Computed values

PBEsol run on ordered AlP0.4As0.6 (Imm2, no. 44) finished: cell volume per atom = 21.9 A^3/atom
r2SCAN run on ordered RuGe0.5Si0.5 (Pmn21, no. 31), on the lattice of Ni2GeSi finished: N(E) within ~0.2 eV of EF = 0.718 states/eV per atom
PBEsol run on CdCl2, sheet, +2% biaxial strain in its plane finished: energy relative to the unstrained structure = 4.167 meV/atom, mean normal membrane stress (tension positive) = 0.768 N/m
SevenNet-0 (machine-learned potential) run on CsCl-type ZrRh finished: cell volume per atom = 18.1 A^3/atom; vs observed: volume = 17.24 Å³/atom (diffraction)